Simulation summary

The neutral Hᵢ defect in ordered Ba₀.₇₅Sr₀.₂₅Mg (P4/mmm, no. 123) (32-atom host supercell) was studied in PBEsol, where its density of states within about 0.4 eV of the Fermi level equals 0.917 states/eV per atom.
PtCo₃Rh₂Al₆ (Amm2, no. 38) was studied in PBEsol (remark: doubtful), where its net magnetic moment equals 0.04 μB/atom.
The Ru_Ga defect in cubic gallium(III) antimonide (1 out of 16) was studied in SCAN+rVV10, where its net spin moment of the cell equals 1 μB and its largest spin moment on one atom equals 0.496 μB.
The neutral V_P defect in UNi₂P₂ (I4/mmm, no. 139) (25 atoms per supercell, pure elements as reference) was studied in r2SCAN (remark: doubtful: it includes the strain energy of another functional's geometry), where its formation energy equals 1.75 eV.
Ge₃O₄ (P4₂/mbc, no. 135) was studied in HSE06, where its calculated band gap equals 3.13 eV.
Mg₂Au₃Ag₄ (C2/m, no. 12) was studied in EAM (force field), where its bulk modulus equals 97 GPa.
Within SOGGA, the (110) facet of YAlSi (I4₁md, no. 109) (4.3 Å slab) is found to have a calculated band gap of 0.00 eV.
The Sb_Te defect (site 5 of 5) in Sn₄Ge₂STe₅ (P3m1, no. 156) (1 out of 20) was studied in r2SCAN+rVV10, where its substitution energy equals 0.45 eV.
TiCu2Al (P4mm) was studied in LDA, where its density of states within about 0.4 eV of the Fermi level equals 0.464 states/eV per atom.
Within PBEsol, the (001) facet of CaZnP (C2/m, no. 12) (12.5 Å slab) is found to have an electron affinity of 2.17 eV.
Within r2SCAN, La2Y4Sn3N2 (I-4m2) is found to have a density of states within about 0.4 eV of the Fermi level of 0.166 states/eV per atom and an energy of mixing from La6Sn3N2 and Y6Sn3N2 in the I4/mmm structure of 52.35 meV/atom.
Within PBEsol+DMFT, Sr3Ni4Sb4 (I-42m) is found to have a largest lasting moment of a d shell in the paramagnet of 0.102 μB and a largest instantaneous moment of a d shell of 0.965 μB.
The Ba_Sc defect in AlB2-type scandium diboride (P6/mmm, no. 191) (1 out of 8) was studied in LDA (remark: doubtful: it includes the strain energy of another functional's geometry), where its substitution energy equals 7.28 eV.
Within r2SCAN+SOC, the neutral V_Mg defect (8-fold site) in ordered Mg₀.₈Zn₀.₂Rh (P4/mmm, no. 123) (40 atoms per supercell, pure elements as reference) (remark: doubtful: it includes the strain energy of another functional's geometry) is found to have a formation energy of 3.38 eV.
Within MACE-MPA-0 (machine-learned potential), the (001) surface of Au5Ag6Ga (Immm) (17.9 Å film) is found to have a surface energy of 0.79 J/m2.
Within vdW-DF-cx, Sc3Pd2Zn3 (P-62m) is found to have a density of states within about 0.4 eV of the Fermi level of 0.688 states/eV per atom.
Within rVV10, the neutral V_Mo defect (next to 6 Se) in WMo₃Se₇Te (Pm, no. 6) (24-atom host supercell) (remark: doubtful) is found to have a net spin moment of the cell of 0.444 μB and a largest spin moment on one atom of 0.173 μB.
Within MACE-MPA-0 (machine-learned potential), the C_N defect (site 2 of 4) in ordered Sc₀.₆₂₅Al₀.₃₇₅N (P2/m, no. 10) (1 out of 16) is found to have a substitution energy of 3.42 eV.
Within HSE06, Pb₃Sn₂S₅ (C2/m, no. 12) is found to have a calculated widest gap near the Fermi level of 0.329 eV and a calculated gap between filled and empty levels of 0.329 eV.
Within r2SCAN, Fr₂KAlCl₆ (Fm3̄m, no. 225) (remark: doubtful) is found to have a hole mass (harmonic mean over directions) of 2.546 m_e.
Within r2SCAN, the Se_Ag defect in orthorhombic AgCNS (1 out of 8) is found to have a net spin moment of the cell of 1 μB.
Within BEEF-vdW, MnAu₃ (I4/mmm, no. 139) is found to have a density of states within about 0.2 eV of the Fermi level of 0.390 states/eV per atom, a mean Fermi velocity of 7.347 10⁵ m/s, a spin polarisation near the Fermi level of -27.00 % and a largest spin moment on one atom of 4.010 μB.
Sc6NiGa5 (Cmmm) was studied in PET-OMat-S (machine-learned potential), where its bulk modulus equals 80 GPa.
MgCd₆ZnS₈ (P4̄2m, no. 111) was studied in r2SCAN, where its calculated widest gap near the Fermi level equals 1.918 eV and its calculated gap between filled and empty levels equals 1.918 eV.
Within HSE06, ordered Cs₀.₅Rb₀.₅S (Imm2, no. 44) is found to have a calculated widest gap near the Fermi level of 2.775 eV and a calculated gap between filled and empty levels of 2.775 eV.
Within LDA, F substituting for N (4-fold site) in Mg3BN3 (P63/mmc) (1 in 18) is found to have a calculated widest gap near the Fermi level of 1.444 eV and a calculated gap between filled and empty levels of 1.444 eV.
Within LDA, Hg substituting for Zn in CaScZn4 (F-43m) (1 in 16) (remark: doubtful: it includes the strain energy of another functional's geometry) is found to have a substitution energy of -0.14 eV.
Experiment gives undoped CaMoO4 (I41/a) a band gap of 3.87 eV (powder, optical band gap). Sc substituting for Mo in CaMoO4 (C2/c) (1 in 4) was studied in r2SCAN+rVV10, where its calculated widest gap near the Fermi level equals 2.278 eV and its calculated gap between filled and empty levels equals 0.230 eV.
Within HSE03+SOC, the (110) facet of TaPt₂ (I4/mmm, no. 139) (11.9 Å slab) is found to have a work function of 5.01 eV.
Within MACE-MPA-0 (machine-learned potential), the Ni_Pd defect in Co₃PdN (Pm3̄m, no. 221) (1 out of 8) is found to have a substitution energy of 0.37 eV.
MgZr₄Rh₅ (P4/mmm, no. 123) was studied in r2SCAN, where its volume equals 17.2 Å³/atom.
A (111) film of Mg3Ga (about 12 Å thick, with Y for the outermost Ga) was studied in HSE06, where its calculated band gap equals 0.00 eV.